Calculated properties

formula	space group	system	experimental value	theory	remark	result
orthorhombic LaPt	Cmcm	-	formation enthalpy -199 kJ/mol (298 K, high temperature calorimetry)	PBE	-	energy of formation -1.2 eV/atom
chalcopyrite CdGeAs2	I-42d	-	bulk modulus 70 GPa	vdW-DF-cx	-	bulk modulus 59 GPa
Na5Al3F14	P4/mnc	-	-	HSE06	-	theoretical least direct gap 8.99 eV
orthorhombic potassium chromate (K2CrO4)	Pnma	at the r2SCAN geometry	-	diffusion Monte Carlo	-	cohesive energy 4.17 eV per atom
orthorhombic Ag2PdO2	Immm	at the r2SCAN geometry	-	B3LYP	-	theoretical band gap 1.5 eV
tetragonal ScCu2	I4/mmm	-	-	optB88-vdW	-	energy of formation -0.3 eV/atom
monoclinic Bi2CdS4	C2/m	-	a = 13.12, b = 3.986, c = 14.623 Å (single crystal, 296.2 K, single-crystal X-ray diffraction, on the paper's own axes)	optB88-vdW	-	lattice constant a 13.225 Å; lattice constant b 4.024 Å; lattice constant c 14.712 Å; cell angle β 116.47 degrees
orthorhombic yttrium orthoaluminate (YAlO3)	Pnma	-	a = 3.68 Å (perovskite, cubic or pseudocubic cell, on the paper's own axes)	LAK	-	lattice constant a 5.360 Å; lattice constant b 7.420 Å; lattice constant c 5.211 Å
Hg3AsS4Br	P63mc	-	-	HSE06	-	volume 27 Å³/atom
α-molybdenum trioxide	Pnma	geometry optimized at the r²SCAN+rVV10 level	optical gap 3.1 eV (commercial sample, approximate, optical absorption edge)	G0W0 and the Bethe-Salpeter equation, for the lowest exciton, which may be dark or indirect	estimated for the indirect exciton, with the direct one at 3.65 eV	theoretical optical gap 2.68 eV
lawrencite (ferrous chloride)	R-3m	-	saturation moment per atom 1.467 μB (single crystal, in a saturating field, 4.2 K, saturation magnetisation above the metamagnetic transition)	r2SCAN+rVV10	in its own antiferromagnetic order	net moment 0.0 μB/atom
orthorhombic NaOsO3	Pnma	-	band gap 0.1 eV (extrapolated to 0 K, by optical conductivity)	HSE06+D3	-	theoretical band gap 1.7 eV
chalcopyrite silver indium selenide	-	-	formation enthalpy -241.8 kJ/mol, or -0.6265 eV/atom	r2SCAN	-	energy of formation -0.5 eV/atom
ε-iron monosilicide	-	-	-	OFR2	-	spin moment of Fe 0.00 μB
eulytite (bismuth orthosilicate)	-	-	-	B3LYP	-	bulk modulus 51 GPa
C54 titanium disilicide	Fddd	-	shear modulus 115 GPa, Young's modulus 255.6 GPa (orthorhombic), Poisson's ratio 0.24	LAK	-	isotropic shear modulus 124 GPa; isotropic Young's modulus 294 GPa; isotropic Poisson's ratio 0.184; elastic constant C11 350 GPa; elastic constant C12 25.8 GPa; elastic constant C13 87.6 GPa
tolbachite (copper(II) chloride)	-	-	a = 6.904, b = 3.3, c = 6.824 Å (298 K, powder X-ray diffraction, on the paper's own axes)	LAK	-	lattice constant a 7.119 Å; lattice constant b 3.334 Å; lattice constant c 6.687 Å; cell angle β 121.12 degrees
monoclinic Ca2Mg5Si8O22(OH)2	C2/m	-	-	r2SCANh	-	lattice constant a 9.830 Å; lattice constant b 17.996 Å; lattice constant c 5.268 Å; cell angle β 104.70 degrees
gadolinium aluminate perovskite	-	-	bulk modulus 203 GPa	vdW-DF2	-	bulk modulus 172 GPa
BaSnS2	P21/c	on the r2SCAN+rVV10 structure	band gap 2.4 eV (monoclinic)	G₀W₀@PBE	-	theoretical band gap 2.6 eV
Cs2HgCl4	Pnma	-	a = 9.82, b = 7.607, c = 13.422 Å (orthorhombic, 300 K, powder XRD, on the paper's own axes)	optB88-vdW	-	lattice constant a 9.926 Å; lattice constant b 7.476 Å; lattice constant c 13.172 Å
tetragonal erbium orthovanadate (ErVO4)	I4_1/amd	-	-	HSE06+D3	4f levels left out	theoretical band gap 4.6 eV
tetragonal scheelite bismuth vanadate	-	-	-	PBE0	-	theoretical least direct gap 4.21 eV
lime (calcium oxide)	-	-	volume 13.92 Å³/atom (300 K, diffraction)	SCAN	-	volume 14 Å³/atom